First-principles data

1. MgZnSn2P3Sb [P1]: DFT-HSE06 calculated energy gap 1.23 eV
2. B2 MgO: DFT-HSE06 calculated energy gap 4.26 eV; vs experimental value: MgO (NaCl type, Fm-3m): band gap = 8.0 eV
3. Na2LiRhCl6 [R3]: optB88-vdW calculated energy gap 1.98 eV
4. Zr3Mo2 [R-3m], using the Ti3Mo2 cell parameters: DFT-HSE06 calculated energy gap 0.00 eV
5. Na4ZnAs2 [R-3m], biaxially strained by -2.4% in the (0001) plane: DFT-PBEsol calculated energy gap 0.53 eV
6. AgPt [P4/nmm]: HSE12 calculated energy gap 0.00 eV
7. CsZnTlF4 [I4mm], under uniaxial strain of +2% in the [001] direction: HISS+SOC calculated energy gap 5.74 eV
8. Li2GeO3 [Cmc21]: WC calculated energy gap 3.76 eV; vs experimental value: optical gap = 6.0 eV
9. Pd2AuCu3 [P4/mmm]: DFT-PBEsol calculated energy gap 0.00 eV
10. KNaAg2C4N4 [P2/m], at 4 GPa: DFT-HSE06 calculated energy gap 3.93 eV
11. Al2CS [P-4m2]: GW (G0W0 from r2SCAN) calculated energy gap 1.44 eV
12. NbTi2 [Fd-3m]: PBEsol+SOC calculated energy gap 0.00 eV; vs experimental value: NbTi2 (phase not stated): band gap = 0 eV (a metal, no gap)
13. SnSi2Ge2 [Cm]: DFT-r2SCAN calculated energy gap 0.46 eV
14. Rh2NiInB [P4/mmm]: r2SCAN+rVV10 calculated energy gap 0.00 eV
15. CsKAu2F8 [Imm2], using the CsRbAu2F8 cell parameters: HISS+SOC calculated energy gap 5.81 eV
16. Ba2LaTaO6 [C2/m], pressurized to 2.5 GPa: DFT-HSE06 calculated energy gap 5.15 eV